Simulation summary

* CuAu5 [No. 123]: PBEsol volume 16 Å³/atom
* AgCu [Pmma]: PBEsol volume 14 Å³/atom
* K3HF2 [P-3m1]: r2SCAN volume 20 Å³/atom
* Zn2Ta3Zr [No. 42]: PBEsol volume 17 Å³/atom
* Ga2AlP2As [I-4m2], at 2 GPa: PET-OMat-S (machine-learned potential) volume 21 Å³/atom
* Pt8Co [No. 139], +1.5% isotropic strain within the (001) plane: SevenNet-0 (machine-learned potential) volume 15 Å³/atom
* t-zirconia: LDA volume 11 Å³/atom; vs measured: volume = 11.13 Å³/atom (diffraction)
* HfMnCl6 [No. 148]: HSE06 volume 25 Å³/atom
* GeBr2 (germanium dibromide) [No. 19]: LDA volume 28 Å³/atom; vs measured: GeBr2 (P21/c): volume = 30.49 Å³/atom (diffraction)
* ScLiC [No. 216], -1% strain applied along the [111] axis: LDA volume 12 Å³/atom
* Zn2CuMg [No. 123]: PET-OMAD-S (machine-learned potential) volume 14 Å³/atom
* SrCa3Ge4 [Cm], -2% uniaxial strain along [100]: PBEsol volume 25 Å³/atom
* Au2MgSiSSe3 [No. 8]: SCAN+rVV10 volume 23 Å³/atom
* Si4C3Ge [No. 215]: LAK volume 13 Å³/atom
* Sn2CdMgP4 [No. 82]: PET-OMAD-S (machine-learned potential) volume 25 Å³/atom
* Co2LuGe2 [No. 139], +1.5% strain applied along the [001] axis: LDA volume 15 Å³/atom
* AlBN2 [No. 156], under 2.5 GPa: WC volume 8 Å³/atom
* AlAgZr [No. 187]: PBEsol volume 18 Å³/atom
* ZrAg3KSe4 [No. 215], +0.8% strain applied along the [110] axis: r2SCAN volume 30 Å³/atom
* Rh3Si [No. 123]: PBEsol volume 13 Å³/atom
* Ni2Ru4NbTa [No. 139]: mBEEF volume 13 Å³/atom
* GaNiLa2 [No. 123]: HSE06 volume 25 Å³/atom
* 1T-platinum ditelluride: r2SCAN volume 26 Å³/atom; vs measured: volume = 24.43 Å³/atom (diffraction)
* Tl4H3F [I4/mmm]: PBEsol volume 19 Å³/atom
* Al5Ag3 [No. 25]: EAM (force field) volume 17 Å³/atom
* CuYCaS3 [No. 12]: PBEsol volume 20 Å³/atom
* Al2In3N2As3 [No. 160]: SevenNet-l3i5 (machine-learned potential) volume 21 Å³/atom
* HgTi2Cl4 [No. 12], under 2 GPa: LDA volume 21 Å³/atom
* Zn2C [P63/mmc]: HSE06 volume 15 Å³/atom
* Sn2S3Te [No. 31]: rVV10 volume 27 Å³/atom
* ilmenite-type cadmium metastannate, +0.75% strain applied along the [11-20] axis: PBEsol volume 13 Å³/atom
* SrCO3 (strontium carbonate) [No. 160], +0.75% strain applied along the [0001] axis: LDA volume 12 Å³/atom; vs measured: unstrained SrCO3 (Pnma): volume = 12.76 Å³/atom (diffraction)